DFT results

PET-OMat-S (machine-learned potential) predicts that Ru₇Ti₅ (space group No. 164) has a V/N of 15.5 Å³/atom. r2SCAN+D3(BJ) gives the point defect Sᵢ⁰ in ZrHf₃S₆Se₂ (space group No. 6) (relative to the pure elements, supercell of 24 atoms) a formation energy E_f of 1.20 eV. DFT (PBEsol) predicts that the point defect Se_Mo⁰ in Chevrel-phase Mo₆EuSe₈ (calculated in a cell of 30 atoms) has an average nearest-neighbor outward relaxation at the defect site of 0.167 Å and a displacement d_max of the most displaced host atom of 0.510 Å. rMS-RPBEl predicts that Pd7Te (space group Fm-3m) has a density of states within about 0.4 eV of the Fermi energy of 1.215 states/eV per atom. HISS predicts that an AlGaNAs(100) slab (space group No. 31) (slab thickness = 5.2 Å) has an EA of 3.91 eV. DFT (PBEsol) gives the point defect Pt_Zn in wurtzite zinc sulfide (space group No. 186) (1 out of 18) a calculated largest energy gap near the Fermi level of 1.073 eV and a calculated highest occupied to lowest unoccupied eigenvalue gap of 0.081 eV. Measurements on undoped ZnS (P63mc) find a band gap of 3.87 eV. HSE06 hybrid DFT gives Ga2AlNP2 (space group I-4m2) a calculated E_g of 1.45 eV. DFT-LDA gives GaNi₅As (space group No. 123) a density of states within about 0.4 eV of the Fermi energy of 0.446 states/eV per atom.